| Compound | Symmetry | System | Method | Remark | Result | experimental value |
|---|---|---|---|---|---|---|
| AlGa3TeSeS2 | P1 | P1 order with 50% unlike pairs | HSE06+D3 | - | density 4.199 g/cm3; nearest-neighbor distance averaged over all atoms 2.407 Å; lattice parameter a 7.489 Å; unit-cell edge length b 7.492 Å; unit-cell parameter c 8.523 Å | - |
| SnZn5SeTe5 | Cm | - | DFT-r2SCAN | - | density 5.541 g/cm3; nearest-neighbor distance averaged over all atoms 2.638 Å; lattice parameter a 24.23 Å; unit-cell edge length b 4.186 Å; unit-cell parameter c 6.872 Å; angle β between the conventional lattice vectors a and c 90.54 ° | - |
| Pt2Ni | Immm | ↑↓↑↓ spin stacking of (001) planes | DFT-r2SCAN | - | density 17.77 g/cm3; nearest-neighbor distance averaged over all atoms 2.649 Å | - |
| CaMgCu4O6 | Pmm2 | - | DFT-PBEsol | - | density 5.281 g/cm3; nearest-neighbor distance averaged over all atoms 1.935 Å; lattice parameter a 3.984 Å; unit-cell edge length b 9.983 Å; unit-cell parameter c 3.278 Å; mean distance d_avg of the 6 nearest atoms from the Mg site 2.122 Å | - |
| SbS | P63mc | - | rVV10 | - | density 4.241 g/cm3; lattice parameter a 4.955 Å; unit-cell parameter c 5.665 Å | - |
| Ba2HgMoO6 | I4/m | - | DFT-HSE06 | - | density 7.438 g/cm3; nearest-neighbor distance averaged over all atoms 2.117 Å; lattice parameter a 5.901 Å; unit-cell parameter c 8.555 Å; mean distance d_avg of the 6 nearest atoms from the Hg site 2.347 Å | - |
| CoRu8 | I4/mmm | - | DFT-PBEsol | - | density 12.28 g/cm3; nearest-neighbor distance averaged over all atoms 2.623 Å; lattice parameter a 7.923 Å; unit-cell parameter c 3.736 Å; mean distance d_avg of the 12 nearest atoms from the Ru site 2.643 Å | - |
| Ca5Sc3 | Cmmm | - | DFT-PBEsol | - | density 2.161 g/cm3; nearest-neighbor distance averaged over all atoms 3.419 Å; lattice parameter a 8.287 Å; unit-cell edge length b 11.17 Å; unit-cell parameter c 5.563 Å; avg. 1NN shell distance (Ca site) 3.646 Å | - |
| HfTi2Se6 | P-31m | P-31m order with 33% unlike pairs | r2SCAN+D3(BJ) | - | density 6.019 g/cm3; nearest-neighbor distance averaged over all atoms 2.572 Å; lattice parameter a 6.262 Å; unit-cell parameter c 12.16 Å | - |
| MgGa2O4 | Pnma | - | DFT-r2SCAN | - | density 5.696 g/cm3; nearest-neighbor distance averaged over all atoms 1.979 Å; lattice parameter a 9.039 Å; unit-cell edge length b 2.890 Å; unit-cell parameter c 10.17 Å; mean distance d_avg of the 8 nearest atoms from the Mg site 2.298 Å | MgGa2O4 (spinel, Fd-3m): density = 5.317 g/cm³ (single crystal, X-ray density) |
| NbRh2Co | P4/mmm | - | DFT-PBEsol | - | density 11.10 g/cm3; nearest-neighbor distance averaged over all atoms 2.660 Å; lattice parameter a 3.781 Å; unit-cell parameter c 3.742 Å; mean distance d_avg of the 12 nearest atoms from the Rh site 2.664 Å | - |
| NaInSe2 | R-3m | - | DFT-PBEsol | - | density 5.153 g/cm3; nearest-neighbor distance averaged over all atoms 2.824 Å; lattice parameter a 3.973 Å; unit-cell parameter c 20.91 Å; mean distance d_avg of the 6 nearest atoms from the Se site 2.885 Å | a = 3.972, c = 20.89 Å (powder, X-ray diffraction) |
| B2Al3NP4 | R3m | - | DFT-HSE06 | - | density 2.735 g/cm3; nearest-neighbor distance averaged over all atoms 2.006 Å; lattice parameter a 3.420 Å; unit-cell parameter c 43.25 Å; mean distance d_avg of the 4 nearest atoms from the B site 2.042 Å | - |
| TlGeTe3 | P21/m | at 2 GPa | DFT-r2SCAN | doubtful: the cells may differ in a second way, such as a distortion that only some of them made, so their differences needn't come from the stated change | density 7.438 g/cm3; nearest-neighbor distance averaged over all atoms 2.986 Å; smallest first-neighbour distance of tellurium 2.847 Å; largest Te–ligand distance in the first coordination shell 3.608 Å; volume strain εV -7.382 % | - |
| TaNb4MoC3 | Cm | - | DFT-r2SCAN | - | density 9.173 g/cm3; nearest-neighbor distance averaged over all atoms 2.167 Å; lattice parameter a 16.18 Å; unit-cell edge length b 3.117 Å; unit-cell parameter c 4.913 Å; angle β between the conventional lattice vectors a and c 90.07 ° | - |
| TaW3Se6Te2 | P-6m2 | - | rev-vdW-DF2 | - | density 9.238 g/cm3; nearest-neighbor distance averaged over all atoms 2.617 Å; lattice parameter a 3.348 Å; unit-cell parameter c 27.06 Å; mean distance d_avg of the 6 nearest atoms from the W site 2.555 Å | - |
| SrAgAl | P-62m | - | DFT-r2SCAN | - | density 4.947 g/cm3; nearest-neighbor distance averaged over all atoms 2.980 Å; lattice parameter a 7.611 Å; unit-cell parameter c 4.466 Å; mean distance d_avg of the 12 nearest atoms from the Al site 3.229 Å | - |
| Mn4C3O | R-3m | - | DFT-r2SCAN | - | density 6.174 g/cm3; nearest-neighbor distance averaged over all atoms 2.045 Å; lattice parameter a 2.945 Å; unit-cell parameter c 29.21 Å; mean distance d_avg of the 6 nearest atoms from the Mn site 2.093 Å | - |
| Nb4CrFe3 | P4/mmm | - | DFT-PBEsol | - | density 8.762 g/cm3; nearest-neighbor distance averaged over all atoms 2.624 Å; lattice parameter a 3.040 Å; unit-cell parameter c 12.12 Å; mean distance d_avg of the 8 nearest atoms from the Nb site 2.630 Å | - |
| AgPd5 | C2/m | - | DFT-r2SCAN | - | density 11.55 g/cm3; nearest-neighbor distance averaged over all atoms 2.768 Å; lattice parameter a 4.838 Å; unit-cell edge length b 8.346 Å; unit-cell parameter c 4.846 Å; angle β between the conventional lattice vectors a and c 109.9 ° | - |
| FePt5 | Cmmm | spins alternating (110) planes | DFT-PBEsol | - | density 19.64 g/cm3; nearest-neighbor distance averaged over all atoms 2.699 Å | - |
| MgB2Te4 | I4/m | - | DFT-r2SCAN | - | density 4.943 g/cm3; nearest-neighbor distance averaged over all atoms 2.378 Å; lattice parameter a 7.826 Å; unit-cell parameter c 6.103 Å; mean distance d_avg of the 2 nearest atoms from the Te site 2.287 Å | - |
| Cu2B2SSe3 | Pc | - | DFT-HSE06 | - | density 5.355 g/cm3; nearest-neighbor distance averaged over all atoms 2.088 Å; lattice parameter a 6.026 Å; unit-cell edge length b 7.431 Å; unit-cell parameter c 5.945 Å; angle β between the conventional lattice vectors a and c 103.3 ° | - |
| In3AlB8 | P6/mmm | - | DFT-r2SCAN | - | density 5.516 g/cm3; nearest-neighbor distance averaged over all atoms 2.100 Å; lattice parameter a 3.068 Å; unit-cell parameter c 16.91 Å; mean distance d_avg of the 12 nearest atoms from the In site 2.916 Å | - |